Computed values

In the lab, Y (P63/mmc) at ambient pressure shows a resistivity of 59.6 μΩ cm (polycrystal, 295 K, handbook value). According to DFT (r2SCAN), hexagonal close-packed yttrium (under 3 GPa) has an intrinsic resistivity at 300 K of 64 micro-ohm cm.
At the MACE-MPA-0 (machine-learned potential) level, HfSiC2 (P3m1) (remark: doubtful: it relaxed to a cell whose proportions differ from the given one's by over 8%) shows a B_0 of 162 GPa.
Experimentally, PbTe (Fm-3m) has an electronic permittivity of 32.8 (low temperature), a thermal conductivity of 2.3 W/(m K) (NaCl type, 298 K, approximate) and a refractive index of 5.73 (long-wavelength limit, n infinity). At the DFT (PBEsol) level, rock-salt lead telluride (Fm-3m) (remark: doubtful) shows an average electronic part of the relative permittivity of 30.33, a lattice thermal conductivity at 300 K, averaged over x, y and z of 2.530 W/m·K, an average lattice thermal conductivity of the isotopically pure crystal at 300 K of 2.541 W/m·K and a long-wavelength refractive index n_∞ averaged over polarisation directions of 5.507.
When unstrained Be2C (Fm-3m) is measured, the volume is 6.77 Å³/atom (diffraction). According to PET-OMat-S (machine-learned potential), beryllium carbide (Fm-3m) (ε_biax = -3% in the (001) plane) has a V/N of 6 Å^3/atom.
When Hf (hcp, P63/mmc) is measured, the bulk modulus is 109 GPa (polycrystal, 298 K). According to PET-OMAD-S (machine-learned potential), hafnium (Fm-3m) has a B_0 of 110 GPa.
When Pt (Fm-3m) is measured, the bulk modulus is 282.7 GPa (fcc, 300 K). According to DFT (PBE), platinum (Fm-3m) has a B_0 of 252 GPa.
In experiments on TiO2 (anatase, I41/amd) at ambient pressure, the hole mass is 0.8 m_e (298 K). At the GFN1-xTB (tight binding) level, anatase TiO2 (I41/amd) (at 5 GPa) (remark: doubtful) shows a hole eff. mass (directional harmonic avg.) of 2.646 m0.
According to DFT (PBE), rock-salt cesium chloride (Fm-3m) has a conduction-band effective mass of 0.43 m0.
When RuTe2 (Pa-3) is measured, the highest zone-centre phonon is 247 cm⁻¹ (single crystal, 80 K, far-infrared reflectance peak). According to DFT (PBEsol), pyrite-type ruthenium ditelluride (remark: without LO-TO splitting) has a top zone-centre optical mode of 235 cm⁻¹.
According to DFT (r2SCAN), the Ti-Ni compound Ti3Ni2 (P-3m1) (remark: doubtful) has a B_0 of 137 GPa.
Experiment gives YIr2 (Fd-3m) a volume of 17.58 Å³/atom (diffraction). According to DFT (r2SCAN), C15 YIr2 (Fd-3m) has a V/N of 18 Å^3/atom.
According to DFT (PBE), NaCl-type strontium selenide (+1.5% uniaxial strain parallel to [001]) has a hole eff. mass (directional harmonic avg.) of 0.424 m0, an elastic strain energy of 1.910 meV per atom and a stress along the uniaxial loading direction (positive for tension) of 1.262 GPa.
At the DFT (PBEsol) level, ordered Zn0.5Hg0.5Se (P3m1) (lattice fixed to that of CdHgSe2) shows a calculated band-gap energy of 0.0 eV.
At the PET-MAD-S 1.6+D3(BJ) (machine-learned potential) level, indium aluminum antimonide (In2AlSb3) (I-4m2) shows a lattice thermal conductivity at 300 K, averaged over x, y and z of 10.96 W/m·K, a phonon thermal conductivity κ_ph in the plane normal to c at 300 K of 12.29 W/m·K and an average lattice thermal conductivity of the isotopically pure crystal at 300 K of 11.02 W/m·K.
According to revPBE, the Y-Hg compound YHg (Pm-3m) has a calculated band-gap energy of 0.0 eV.
According to DFT (PBEsol), the Co-Pt-Ni-Al compound CoPtNiAl3 (P4mm) has a density of states within about 0.2 eV of the Fermi energy of 0.477 states/eV per atom.
According to DFT (r2SCAN), titanium orthosilicate (Cmmm) has a hole eff. mass (directional harmonic avg.) of 1.738 m0, a VRH shear modulus G of 160.8 GPa, an E_VRH of 402.6 GPa, a Voigt-Reuss-Hill Poisson ratio ν_VRH of 0.252 and a longitudinal acoustic velocity (polycrystalline average) of 10.69 km/s.
According to DFT (PBEsol), titanium niobium nitride (TiNbN) (P3m1) has a V/N of 13 Å^3/atom.
At the DFT (PBE) level, ordered CdS0.5Se0.5 (P-4m2) (ε_biax = -0.8% in the (001) plane) shows a hole eff. mass (directional harmonic avg.) of 0.207 m0, an elastic strain energy of 0.574 meV per atom and a mean in-plane normal stress in the tension-positive convention of -0.369 GPa.
At the DFT (PBEsol) level, the Cu-Rh-Al compound CuRhAl2 (P4/mmm) shows a C13 of 148.7 GPa, a C33 of 229.3 GPa, a C44 of 114.1 GPa, an intraband plasma frequency ω_p (isotropic average) of 6.470 eV, an in-plane Drude plasma frequency of 7.016 eV and a ħω_p,c of 5.209 eV.
At the DFT (PBE) level, silver antimonide (AgSb) (P3m1) shows a V/N of 24 Å^3/atom.
According to DFT (PBE), ordered Ge0.5Si0.5C (P-4m2) (ε_biax = +1% in the (100) plane) has a V/N of 12 Å^3/atom.
At the DFT-LDA level, ordered Ta0.5Nb0.5C (P4/nmm) ((2+2) SL) shows a density of states within about 0.4 eV of the Fermi energy of 0.344 states/eV per atom.
As measured, unstrained ZnSe (F-43m) has a band gap of 2.7 eV (bulk). At the DFT (PBE) level, sphalerite zinc selenide (+2% [111] uniaxial strain, lateral dimensions fixed) shows a calculated E_g (direct) of 1.107 eV.